## RhVO4 (rhodium vanadium oxide) (Cmm2, no. 35)
r2SCAN results
net magnetic moment: 0.0 μB per atom

## ordered CrSBr0.5Cl0.5 (P3m1, no. 156)
r2SCAN+rVV10 results
formation energy: -1.2 eV per atom

## LaHI2 (P63/mmc)
r2SCAN+rVV10 results
formation energy: -1.5 eV per atom

## SrCaLu2O5 (Cmcm)
r2SCAN results
volume: 14 Å³ per atom

## monoclinic ZrLi2O3 (C2/c, no. 15)
HSE06 results
theoretical band gap: 5.6 eV
expt.: smallest direct gap 5.5 eV (powder, UV-vis diffuse reflectance)

## ordered Mg0.5Zn0.5MnO2 (Pm, no. 6)
r2SCAN+U results
largest atomic moment: 4.01 μB
magnetisation: 0.00 T
lead of parallel spins over the best other order: -87.3 meV per magnetic atom

## CoBrCl (Pmn21)
r2SCAN results
volume: 22 Å³ per atom

## Zr2FeNiSb2 (zirconium iron nickel antimonide) (I-42d, no. 122), gap: HSE06, wavelength: 589, thickness: 500
an independent-particle absorption spectrum (r2SCAN+rVV10, shifted to HSE06's gap) results
theoretical height of the onset of absorption above the band gap: 0.77 eV
spread of the onset of absorption between polarisations: 0.07 eV
absorption coefficient at 589 nm: 17.71 per μm
limiting solar efficiency of a film 500 nm thick: 13.2 %
refractive index at 589 nm: 5.82
birefringence at 589 nm: 0.425